Computed values

Crystal, Space group, experimental value, Theory, Remark, Total magnetic moment per atom [μB/atom]
CoMn2O4, Cm, CoMn2O4 (spinel): saturation moment per atom 0.014 μB (4 K), r2SCAN+U+rVV10, -, 0.71
Tm2Rh3Cu, R-3m, -, DFT (r2SCAN), 4f moments left out, 0.00
(SBr3)(SO3Cl), P-1, -, r2SCAN+D4, -, 0.00
CaIn2S4, R-3m, -, r2SCAN+rVV10, -, 0.00
Tl3Y2Br9, P-3m1, -, r2SCAN+rVV10, -, 0.00
CaMn3Fe3P4, P-6m2, -, DFT (r2SCAN), -, 0.00
CrOCl, Pmmn, -, r2SCAN+U, the magnetic order is undecided, 1.00
BaFe3Ti4O12, Im-3, -, r2SCAN+U, -, 0.00
RbLuCdF6, P-3, -, DFT-PBEsol, -, 0.00
CdPt(BO3)2, R-3, -, r2SCAN+rVV10, -, 0.00
FeNi2Pt, P4/mmm, -, r2SCAN+rVV10, -, 1.33
TlMnTe2, I-4m2, -, DFT (r2SCAN), -, 1.00
ScAl(OH)6, P21, -, r2SCAN+rVV10, -, 0.00
Ti2Ni5Pd, Cmcm, -, DFT-PBE, -, 0.00
Ca6MgNi2, Immm, -, DFT (r2SCAN), -, 0.00
LaCo2As2, I4/mmm, "saturation moment per atom 0.2 μB (single crystal, 2 K, magnetization against field)", DFT (r2SCAN), -, 0.40